Task: estimate the MS2 result for FeRhPdNi in Pmmm.
Answer: net magnetization 1.28 μB/atom

Q: What does DFT (PBEsol) give for orthorhombic Ti2CaBaO6 in No. 44 (+2% biaxial strain in the (001) plane, other dimensions held)?
A: The electron effective mass m* is 1.56 mₑ.

Task: estimate the PET-OMat-S (machine-learned potential) result for monoclinic Mo2NbTi in No. 12.
Answer: formation enthalpy -0.06 eV per atom

Q: What does DFT (PBE) give for hexagonal CuBC in No. 187?
A: The calculated band gap Eg is 0.00 eV.

Task: estimate the LDA+U result for monoclinic H4MnO2BrCl in No. 8.
Answer: net magnetization 0.56 μB/atom

Task: estimate the rVV10 result for cubic calcium disilicide in No. 225.
Answer: cell volume per atom 24.8 Å³ per atom
In the lab, CaSi2 (P-3m1) shows a volume of 22.25 Å³/atom (diffraction).

Q: What does DFT (PBE) give for a free-standing 2D crystal of In2SnTe4?
A: The calculated band gap Eg is 0.00 eV.

Task: estimate the PET-OMAD-S (machine-learned potential) result for Si3As4 in P63/m.
Answer: formation enthalpy 0.21 eV per atom

Task: estimate the DFT (PBEsol) result for Mn3ZnF8 in P-42m (+2.4% uniaxial strain along [001], other dimensions held) (remark: doubtful).
Answer: calculated band gap Eg 1.67 eV

Q: What does PET-OMAD-S (machine-learned potential) give for rock-salt sodium fluoride in No. 225?
A: The cell volume per atom is 12.6 Å³ per atom.
As measured, it has a volume of 12.49 Å³/atom (341 K, diffraction).

Q: What does WC give for rhombohedral DyLiPCl in No. 160?
A: The net magnetization is 1.25 μB/atom.

Task: estimate the PET-OMat-S (machine-learned potential) result for tetragonal VTiSr2O6 in No. 123 (+1.5% shear strain between [100] and [001]).
Answer: E(ε) − E(0) 0.862 meV atom⁻¹ and shear stress τ 1.516 GPa

Q: What does DFT (PBE) give for HfZr2SiO8 in I-4 (at 15 GPa)?
A: The relative volume variation is -6.053 %.

Q: What does HSE06@PBE give for trigonal Al2InN3 in No. 156 (-2% uniaxial strain along [1-100])?
A: The calculated band gap Eg is 1.53 eV.

Task: estimate the r2SCAN meta-GGA result for Cr6AlSi in Pm-3.
Answer: electronic DOS in a window of about ±0.2 eV centered on the Fermi energy 0.711 states/eV per atom

Task: estimate the DFT (PBEsol) result for rhombohedral NiCoSi4 in No. 166 (-2.4% biaxial strain in the (0001) plane, other dimensions held).
Answer: average distance from each atom to its closest neighbor 2.249 Å, shortest center-to-vertex distance in the Co coordination polyhedron 2.230 Å and maximum distance from Co to its first-shell neighbors 2.289 Å

Q: What does MACE-MPA-0 (machine-learned potential) give for rhombohedral Bi2LiNaO6 in No. 146?
A: The formation enthalpy is -1.33 eV per atom.

Q: What does DFT (PBEsol) give for matlockite-type SrFCl in No. 129 (-2.4% biaxial strain in the (001) plane) (remark: without LO-TO splitting)?
A: The ω_max(Γ) is 321 cm-1.

Task: estimate the DFT (PBEsol) result for HfSiO4 in I41/a (on the lattice of HfGeO4) (remark: without LO-TO splitting).
Answer: ω_max(Γ) 798 cm-1
When unstrained HfSiO4 (I41/amd) is measured, the highest zone-centre phonon is 1022 cm⁻¹ (powder, Raman spectroscopy).

Q: What does DFT (PBE) give for wurtzite indium bismuthide?
A: The calculated band gap Eg is 0.00 eV.

Task: estimate the r2SCAN meta-GGA result for tetragonal NiPtCoFe5 in No. 123 (+1.6% uniaxial strain along [010]).
Answer: net magnetization 2.11 μB/atom

Q: What does DFT (PBEsol) give for tetragonal Sn3In3ZrSr in No. 99?
A: The electronic DOS in a window of about ±0.2 eV centered on the Fermi energy is 0.547 states/eV per atom.

Task: estimate the DFT (PBEsol) result for monoclinic VTaO5 in No. 6 (at 3 GPa).
Answer: maximum distance from O to its first-shell neighbors 2.099 Å and relative volume variation -3.201 %

Task: estimate the DFT-LDA result for cubic Cd2RuLi in No. 225.
Answer: Fermi velocity averaged over the Fermi surface 4.861 10⁵ m/s